DFT results

Rb4PCl (space group P-6m2, #187) (at 0.5 GPa) was studied in PBEsol, where its cell length a equals 5.640 angstrom, its c lattice constant equals 7.320 angstrom, its mass per unit volume equals 3.362 g/cc, its nearest-neighbor distance averaged over all atoms equals 3.306 angstrom, its shortest center-to-vertex distance in the P coordination polyhedron equals 3.256 angstrom and its longest center-to-vertex distance in the P coordination polyhedron equals 3.675 angstrom.
As measured, unstrained SbSI (Pnma) has a volume of 29.73 Å³/atom (diffraction). Within rev-vdW-DF2, paraelectric SbSI (+2.4% uniaxial strain along [010]) is found to have an average volume per atom of 30.3 Å³ per atom.
When unstrained AlN (P63mc) is measured, the band gap is 6.23 eV (300 K). AlN (-2.4% biaxial strain in the (10-10) plane, other dimensions held) was studied in HSEsol, where its calculated VBM–CBM gap equals 5.70 eV.
NbZrCSi (space group R3m, #160) was studied in MACE-MPA-0 (machine-learned potential), where its G_Hill equals 61.30 GPa, its Young's modulus (Voigt–Reuss–Hill average) equals 161.5 GPa, its C11 equals 252.9 GPa, its C12 equals 103.6 GPa, its C13 equals 110.1 GPa and its C33 equals 186.6 GPa.
Al2In2N3Sb (space group P3m1, #156) (at 2 GPa) was studied in r²SCAN+D3(BJ), where its near-Fermi-level density of states (DOS, window half-width ≈ 0.2 eV) equals 0.127 states/eV per atom.
NbTa5N3 (space group Cm, #8) (+2% biaxial strain in the (001) plane) was studied in r2SCAN, where its average volume per atom equals 13.7 Å³ per atom.
Within HSE06, 2H-InCuO2 (space group P63/mmc, #194) is found to have a calculated VBM–CBM gap of 1.70 eV.
Experimentally, unstrained In2Ba2O5 (Ima2) has a volume of 16.97 Å³/atom (diffraction). Within PET-OMat-S (machine-learned potential), In2Ba2O5 (space group Ima2, #46) (+1% uniaxial strain along [100]) is found to have an average volume per atom of 17.8 Å³ per atom.
CaZn2Sb2 (space group P-3m1) was studied in PBE (remark: without LO-TO splitting), where its highest Γ-point phonon frequency equals 189 cm⁻¹.
In the lab, unstrained La2O3 (P-3m1) shows a band gap of 5.4 eV. hexagonal La2O3 (space group P-3m1, #164) (-1.5% biaxial strain in the (11-20) plane) was studied in r2SCAN, where its calculated VBM–CBM gap equals 4.17 eV.
TaCrO4 (space group Cmmm, #65) (on the lattice of CrVO4) was studied in PBEsol, where its net magnetic moment μ equals 0.48 Bohr magnetons per atom.
A sheet of ZrMo2O8 (+0.5% biaxial strain in its plane) was studied in LDA, where its E(ε) − E(0) equals 0.359 meV per atom and its avg. in-plane σ2D (tension > 0) equals 0.423 N/m.